Simulation summary

crystal & space group & functional & remark & result & lab value \\
\hline
LuNbO4 & P2/c & HSE & - & high-frequency dielectric constant ε$_{∞}$ 4.40; refractive index n 2.10; linear birefringence 0.073; sub-gap reflectivity R 0.126; electronic polarizability α$_{e}$ 8.97 Å³ per formula unit & - \\
BaMn3(P2O7)2 & P21/c & r2SCAN+U and HSE06 & - & high-frequency dielectric constant ε$_{∞}$ 2.78; ionic contribution to the dielectric constant 5.15; refractive index n 1.67; linear birefringence 0.027; sub-gap reflectivity R 0.063; electronic polarizability α$_{e}$ 25.0 Å³ per formula unit & - \\
CaLa3Co2O8 & Cm & r2SCAN+U and HSE06 & - & high-frequency dielectric constant ε$_{∞}$ 5.54; ionic contribution to the dielectric constant 23.0; refractive index n 2.35; linear birefringence 0.312; sub-gap reflectivity R 0.163; electronic polarizability α$_{e}$ 26.6 Å³ per formula unit & - \\
S$_{3}$SrTe & Pna2$_{1}$ & r2SCAN and r2SCAN+rVV10 & - & high-frequency dielectric constant ε$_{∞}$ 6.61; ionic contribution to the dielectric constant 7.06; refractive index n 2.57; linear birefringence 0.040; sub-gap reflectivity R 0.193; electronic polarizability α$_{e}$ 20.7 Å³ per formula unit & - \\
boron nitride & P6$_{3}$/mmc, #194 & HSE & - & high-frequency dielectric constant ε$_{∞}$ 3.54; refractive index n 1.88; linear birefringence 0.529; sub-gap reflectivity R 0.094; electronic polarizability α$_{e}$ 2.07 Å³ per formula unit & electronic permittivity 2.86 (hexagonal (hBN), along c, optical measurements), refractive index 1.952 (3-coordinated, at 589 nm, mean over crystal directions), size of the birefringence 0.9 (hexagonal layered (hBN), single crystal, at 250 nm, optically negative, imaging spectroscopic ellipsometry) \\
Ru$_{2}$DyBa$_{3}$O$_{9}$ & P6$_{3}$/mmc, #194 & HSE & - & high-frequency dielectric constant ε$_{∞}$ 5.59; refractive index n 2.36; linear birefringence 0.504; sub-gap reflectivity R 0.164; electronic polarizability α$_{e}$ 31.6 Å³ per formula unit & - \\
NiMgO$_{2}$ & P4/mmm, #123 & PBEsol+U & - & high-frequency dielectric constant ε$_{∞}$ 4.58; ionic contribution to the dielectric constant 6.61; refractive index n 2.14; linear birefringence 0.012; sub-gap reflectivity R 0.132; electronic polarizability α$_{e}$ 4.78 Å³ per formula unit & - \\
Cu$_{2}$Mg$_{2}$Sr$_{3}$P$_{4}$ & P-3m1, #164 & HSE & - & high-frequency dielectric constant ε$_{∞}$ 8.10; refractive index n 2.85; linear birefringence 0.213; sub-gap reflectivity R 0.230; electronic polarizability α$_{e}$ 40.2 Å³ per formula unit & - \\
CaAu2GeS4 & I222 & HSE & - & high-frequency dielectric constant ε$_{∞}$ 5.82; refractive index n 2.41; linear birefringence 0.229; sub-gap reflectivity R 0.171; electronic polarizability α$_{e}$ 27.1 Å³ per formula unit & - \\
barium peroxide & C2/c, #15 & r²SCAN & - & high-frequency dielectric constant ε$_{∞}$ 3.52; ionic contribution to the dielectric constant 12.2; refractive index n 1.88; linear birefringence 0.048; sub-gap reflectivity R 0.093; electronic polarizability α$_{e}$ 5.42 Å³ per formula unit & BaO2 (I4/mmm): refractive index 1.775 (at 589 nm, middle principal value) \\
MnSrBaS$_{3}$ & Pnma, #62 & HSE & - & high-frequency dielectric constant ε$_{∞}$ 4.82; refractive index n 2.20; linear birefringence 0.006; sub-gap reflectivity R 0.140; electronic polarizability α$_{e}$ 20.3 Å³ per formula unit & - \\
MoN2 & P-6m2 & HSE & - & high-frequency dielectric constant ε$_{∞}$ 14.0; refractive index n 3.74; linear birefringence 0.471; sub-gap reflectivity R 0.334; electronic polarizability α$_{e}$ 5.49 Å³ per formula unit & - \\
ilmenite-type MgNaCl$_{3}$ & - & HSE & - & high-frequency dielectric constant ε$_{∞}$ 2.57; refractive index n 1.60; linear birefringence 0.016; sub-gap reflectivity R 0.054; electronic polarizability α$_{e}$ 9.34 Å³ per formula unit & MgNaCl3 (phase not stated): refractive index 1.604 (at 589 nm, middle principal value) \\
Ag$_{2}$CaSrP$_{2}$ & P-3m1, #164 & r²SCAN & - & high-frequency dielectric constant ε$_{∞}$ 11.5; ionic contribution to the dielectric constant 14.7; refractive index n 3.39; linear birefringence 0.637; sub-gap reflectivity R 0.297; electronic polarizability α$_{e}$ 24.5 Å³ per formula unit & - \\
BaSi$_{6}$N$_{8}$ & Imm2, #44 & HSE & - & high-frequency dielectric constant ε$_{∞}$ 4.31; refractive index n 2.08; linear birefringence 0.047; sub-gap reflectivity R 0.122; electronic polarizability α$_{e}$ 22.5 Å³ per formula unit & - \\
Mo$_{2}$BaTl$_{2}$O$_{8}$ & R-3m, #166 & r²SCAN & has imaginary modes & high-frequency dielectric constant ε$_{∞}$ 3.85; refractive index n 1.96; linear birefringence 0.006; sub-gap reflectivity R 0.106; electronic polarizability α$_{e}$ 27.2 Å³ per formula unit; maximum polar-mode LO frequency ω$_{LO}$ 923 cm-1 & - \\
kotoite-type cobalt orthoborate & - & HSE & - & high-frequency dielectric constant ε$_{∞}$ 3.52; refractive index n 1.88; linear birefringence 0.057; sub-gap reflectivity R 0.093; electronic polarizability α$_{e}$ 11.4 Å³ per formula unit & refractive index 1.84 (at 589 nm, least principal value) \\
Ca2TiTaO6 & P21/m & HSE & - & high-frequency dielectric constant ε$_{∞}$ 4.44; refractive index n 2.11; linear birefringence 0.060; sub-gap reflectivity R 0.127; electronic polarizability α$_{e}$ 15.2 Å³ per formula unit & - \\
Rb$_{3}$SbS$_{3}$ & P2$_{1}$3, #198 & HSE & - & high-frequency dielectric constant ε$_{∞}$ 3.48; refractive index n 1.87; linear birefringence 0.000; sub-gap reflectivity R 0.091; electronic polarizability α$_{e}$ 25.2 Å³ per formula unit & - \\
lanthanum oxide & R-3c, #167 & r²SCAN & - & high-frequency dielectric constant ε$_{∞}$ 4.20; ionic contribution to the dielectric constant 17.4; refractive index n 2.05; linear birefringence 0.042; sub-gap reflectivity R 0.118; electronic polarizability α$_{e}$ 10.9 Å³ per formula unit & La2O3 (P-3m1): electronic permittivity 4 (refractive index squared), refractive index 2.03 (at 589 nm, only one index listed) \\
ZnFeO$_{5}$P & Cc, #9 & HSE & - & high-frequency dielectric constant ε$_{∞}$ 3.56; refractive index n 1.89; linear birefringence 0.241; sub-gap reflectivity R 0.094; electronic polarizability α$_{e}$ 10.2 Å³ per formula unit & - \\
LaCrO4 & I41/amd & r2SCAN+U and HSE06 & - & high-frequency dielectric constant ε$_{∞}$ 3.91; ionic contribution to the dielectric constant 8.34; refractive index n 1.98; linear birefringence 0.194; sub-gap reflectivity R 0.108; electronic polarizability α$_{e}$ 10.6 Å³ per formula unit & - \\
Ga$_{2}$ZnTe$_{3}$Se & P1, #1 & r2SCAN and r2SCAN+rVV10 & - & high-frequency dielectric constant ε$_{∞}$ 8.59; ionic contribution to the dielectric constant 2.74; refractive index n 2.93; linear birefringence 0.111; sub-gap reflectivity R 0.241; electronic polarizability α$_{e}$ 34.1 Å³ per formula unit & - \\
CuSrSbS$_{3}$ & P2$_{1}$/m, #11 & HSE & - & high-frequency dielectric constant ε$_{∞}$ 7.80; refractive index n 2.79; linear birefringence 0.510; sub-gap reflectivity R 0.223; electronic polarizability α$_{e}$ 22.8 Å³ per formula unit & - \\
Nb$_{2}$Te$_{3}$O$_{11}$ & P2$_{1}$2$_{1}$2, #18 & HSE & - & high-frequency dielectric constant ε$_{∞}$ 4.22; refractive index n 2.05; linear birefringence 0.172; sub-gap reflectivity R 0.119; electronic polarizability α$_{e}$ 30.6 Å³ per formula unit & - \\
CsPO$_{2}$N$_{2}$H$_{4}$ & P4$_{3}$2$_{1}$2, #96 & r²SCAN & - & high-frequency dielectric constant ε$_{∞}$ 2.57; ionic contribution to the dielectric constant 2.95; refractive index n 1.60; linear birefringence 0.010; sub-gap reflectivity R 0.054; electronic polarizability α$_{e}$ 9.93 Å³ per formula unit & - \\
CeH2CP2O6 & C2/m & r2SCAN+U & - & high-frequency dielectric constant ε$_{∞}$ 3.81; ionic contribution to the dielectric constant 6.22; refractive index n 1.95; linear birefringence 0.184; sub-gap reflectivity R 0.104; electronic polarizability α$_{e}$ 16.4 Å³ per formula unit & - \\
LiCrP2O7 & P21 & HSE & - & high-frequency dielectric constant ε$_{∞}$ 2.82; refractive index n 1.68; linear birefringence 0.050; sub-gap reflectivity R 0.064; electronic polarizability α$_{e}$ 11.3 Å³ per formula unit & - \\
calcium hafnium sulfide & Pnma, #62 & r²SCAN & - & high-frequency dielectric constant ε$_{∞}$ 7.51; ionic contribution to the dielectric constant 26.1; refractive index n 2.74; linear birefringence 0.097; sub-gap reflectivity R 0.216; electronic polarizability α$_{e}$ 17.9 Å³ per formula unit & - \\
ZrCa$_{6}$Se$_{8}$ & Fm-3m, #225 & HSE & - & high-frequency dielectric constant ε$_{∞}$ 5.21; refractive index n 2.28; linear birefringence 0.000; sub-gap reflectivity R 0.153; electronic polarizability α$_{e}$ 56.1 Å³ per formula unit & - \\
FeLi$_{3}$K$_{2}$O$_{4}$ & P2$_{1}$/c, #14 & r2SCAN+U and HSE06 & - & high-frequency dielectric constant ε$_{∞}$ 2.97; ionic contribution to the dielectric constant 6.04; refractive index n 1.72; linear birefringence 0.014; sub-gap reflectivity R 0.071; electronic polarizability α$_{e}$ 11.7 Å³ per formula unit & - \\
ScGe2TaO8 & I-4m2 & HSE & - & high-frequency dielectric constant ε$_{∞}$ 4.07; refractive index n 2.02; linear birefringence 0.114; sub-gap reflectivity R 0.114; electronic polarizability α$_{e}$ 16.2 Å³ per formula unit & - \\